crystal, symmetry, measured, method, result
Lu3BiO3, C2/m, -, HSE06, computed smallest direct gap 0.89 eV; computed electronic band gap E_g with SOC included 0.47 eV; computed smallest same-k valence-to-conduction gap with SOC 0.79 eV
AsCaCdPSr, "Cmc21, #36", -, HSE06, computed smallest direct gap 1.60 eV; computed electronic band gap E_g with SOC included 1.53 eV
YAg3P2S8, C2/c, -, HSE06, computed smallest direct gap 3.06 eV; computed electronic band gap E_g with SOC included 2.99 eV
CdCl9Cr2Rb3, "P-3m1, #164", -, HSE06, computed smallest direct gap 1.46 eV
Cu2NiSnSe4, C2, "Cu2NiSnSe4 (I-4): band gap = 1.1 eV (powder, diffuse reflectance)", HSE06, computed smallest direct gap 0.64 eV
Cl6InNpTl, "P42nm, #102", -, r²SCAN+rVV10, computed smallest direct gap 1.17 eV; computed electronic band gap E_g with SOC included 1.11 eV
Sc2Se3, R-3, Sc2Se3 (Fddd): band gap = 2.13 eV, HSE06, computed smallest direct gap 2.09 eV; computed electronic band gap E_g with SOC included 1.68 eV; computed smallest same-k valence-to-conduction gap with SOC 1.93 eV
Br4CsLiPb, "P21/m, #11", -, r²SCAN+rVV10, computed smallest direct gap 3.89 eV; computed electronic band gap E_g with SOC included 3.15 eV
Ca5Al2Si3O14, C2/c, -, HSE06, computed smallest direct gap 6.59 eV; computed electronic band gap E_g with SOC included 6.59 eV
Br6K3U, "P21/c, #14", -, HSE06, computed smallest direct gap 3.10 eV
C10H6Br2O2S3, "P-1, #2", -, HSE06, computed smallest direct gap 3.49 eV; computed electronic band gap E_g with SOC included 3.47 eV
AlFrO2, "Fd-3m, #227", -, HSE06, computed smallest direct gap 5.64 eV; computed electronic band gap E_g with SOC included 5.64 eV; computed smallest same-k valence-to-conduction gap with SOC 5.64 eV